Simulation summary

optPBE-vdW run on orthorhombic AuPdTi [Cmmm, no. 65], 1 + 1 superlattice finished: calculated band gap = 0.00 eV
hybrid DFT (HSE06) run on MgCdC3 [P2/m], 1 + 1 superlattice finished: calculated band gap = 0.65 eV
DFT (PBEsol) run on Ti6SnGeN2 [C2/m], 2 + 2 superlattice finished: calculated band gap = 0.00 eV
HSEsol run on Na2Sr2ZnHgBi2 [P-4m2], 1 + 1 superlattice finished: calculated band gap = 0.39 eV
HSE03 run on monoclinic AsAu4K2P [Pc, no. 7], 2 + 2 superlattice finished: calculated band gap = 1.04 eV
PBEsol+DMFT run on tetragonal AlHfInTi [P4mm, no. 99] finished: calculated band gap = 0.00 eV
DFT (PBEsol) run on trigonal SbSnTi4 [P-3m1, no. 164], 2 + 2 superlattice finished: calculated band gap = 0.00 eV
TM run on MgPt2In [P4/mmm] finished: calculated band gap = 0.00 eV
PBEsol+DMFT run on tetragonal Cu3MnPd4 [P4/mmm, no. 123] finished: calculated band gap = 0.00 eV
TASK run on tetragonal Mg2P2Sr [I4/mmm, no. 139] finished: calculated band gap = 1.56 eV
DFT (r2SCAN) run on orthorhombic B2IrRhSr [F222, no. 22], 1 + 1 superlattice finished: calculated band gap = 0.00 eV
r2SCAN+D3(BJ) run on silicon phosphide, 2D form, two layers, parallel, P over P finished: calculated band gap = 1.35 eV
hybrid DFT (HSE06) run on L12-ordered CoPt3 finished: calculated band gap = 0.00 eV
HSE06@PBE run on Ag2BrI, sheet, two layers, turned 180°, I over a hollow finished: calculated band gap = 2.27 eV
DFT-LDA run on tetragonal As2CaRb2Sr [P-4m2, no. 115] finished: calculated band gap = 0.85 eV
r2SCANh run on orthorhombic ordered Sc0.5Ga0.5N [Pmc21, no. 26] finished: calculated band gap = 3.59 eV
DD-PBE0 run on orthorhombic CuNaS3Zr [Cmcm, no. 63] finished: calculated band gap = 1.20 eV; vs experiment: band gap = 1.4 eV (powder, diffuse reflectance)
optB86b-vdW run on CaIrPtSi2 [P4/nmm] finished: calculated band gap = 0.00 eV
vdW-DF3-opt1 run on cubic Ni6SbSn [Fm-3m, no. 225], 1 + 1 superlattice finished: calculated band gap = 0.00 eV
HISS run on cubic Cd3Y [Fm-3m, no. 225] finished: calculated band gap = 0.00 eV
hybrid DFT (HSE06) run on SnSb [Pmma], 3 + 3 superlattice finished: calculated band gap = 0.00 eV; vs experiment: SnSb (phase not stated): band gap = 0 eV (a metal, no gap)
HISS run on TiRhCu2Ni2 [Imm2], 1 + 1 superlattice finished: calculated band gap = 0.00 eV
hybrid DFT (HSE06) run on SrCaMo2O8 [P-1], 2 + 2 superlattice finished: calculated band gap = 5.04 eV
DFT (PBEsol) run on orthorhombic CrFePt6 [Pmma, no. 51], 2 + 2 superlattice finished: calculated band gap = 0.00 eV